DFT-r2SCAN predicts that LaY5In3 in P63/mcm has a volume of 29.0 Å³/atom.
DFT-r2SCAN gives Hf2TaC3 in Pnma a volume of 11.9 Å³/atom.
DFT-r2SCAN gives Sn2GaCa in I4/mmm a volume of 24.7 Å³/atom.
DFT-r2SCAN gives Cu9Mn3Nd2As7 in P-6 a volume of 16.0 Å³/atom. Experimentally, it has a volume of 16.05 Å³/atom (173 K, diffraction).
r2SCAN+rVV10 predicts that Sr6P3O in Cmc21 has a volume of 30.8 Å³/atom.
r2SCAN+rVV10 gives C14H16N2OS in P21 a volume of 9.5 Å³/atom.
DFT-r2SCAN predicts that GaCo8Zr3 in R3m has a volume of 13.5 Å³/atom.
DFT-r2SCAN gives Pu2CeO6 in P-3m1 a volume of 13.2 Å³/atom.
r2SCAN+rVV10 predicts that PdHg2Rb2Br2Cl6 in C2/m has a volume of 27.9 Å³/atom.
DFT-r2SCAN predicts that Mn3Cr3Se8 in R-3m has a volume of 21.8 Å³/atom.
r2SCAN+rVV10 gives antifluorite Rb2Se a volume of 42.3 Å³/atom. As measured, it has a volume of 42.97 Å³/atom (diffraction).
r2SCAN+rVV10 gives C11H15BF2 in P-1 a volume of 8.2 Å³/atom.
DFT-r2SCAN gives A15 Nb3Ge a volume of 17.0 Å³/atom. Experiment gives it a volume of 17.25 Å³/atom (diffraction).
DFT-r2SCAN predicts that half-Heusler LuNiSb in F-43m has a volume of 20.1 Å³/atom. In experiments on it, the volume is 20.04 Å³/atom (diffraction).
DFT-r2SCAN gives Sc2ZnGa8 in P4/mmm a volume of 17.3 Å³/atom.
DFT-r2SCAN gives Pd4CuSe8 in R-3m a volume of 21.5 Å³/atom.
DFT-r2SCAN predicts that Pt2PdCo in P4/mmm has a volume of 14.2 Å³/atom.
r2SCAN+rVV10 gives C16H20NiO10 in P-1 a volume of 8.4 Å³/atom. Experimentally, it has a volume of 8.92 Å³/atom (293 K, diffraction).
r2SCAN+rVV10 gives TaAg2TlS4 in Ama2 a volume of 26.6 Å³/atom.
r2SCAN+rVV10 predicts that MgSb2Se4 in Cmc2_1 has a volume of 26.9 Å³/atom.
r2SCAN+rVV10 predicts that YSmNBr3 in C2/m has a volume of 26.2 Å³/atom.
DFT-r2SCAN gives GaIn2Y6 in P-62m a volume of 28.7 Å³/atom.
DFT-r2SCAN gives AlInAg2Y4 in R-3m a volume of 24.8 Å³/atom.
DFT-r2SCAN predicts that AgSe in C2/m has a volume of 22.0 Å³/atom.